DFT results

Calculations on Pd5InAs in P4/mmm (-1% biaxial strain in the (001) plane) with GGA-PBE yield a lattice constant a of 4.011 angstrom, a length of lattice vector c of 7.156 angstrom, a D_calc of 10.41 g/cm3, an average distance from each atom to its closest neighbor of 2.603 angstrom, a shortest bond length from As to its first coordination sphere of 2.510 angstrom and a maximum distance from As to its first-shell neighbors of 2.510 angstrom. Experiment gives unstrained Pd5InAs (P4/mmm) a = 3.986, c = 6.981 Å (powder XRD).
Calculations on Br1 In1 in Cmcm with GGA-PBE yield a B0 of 13 GPa.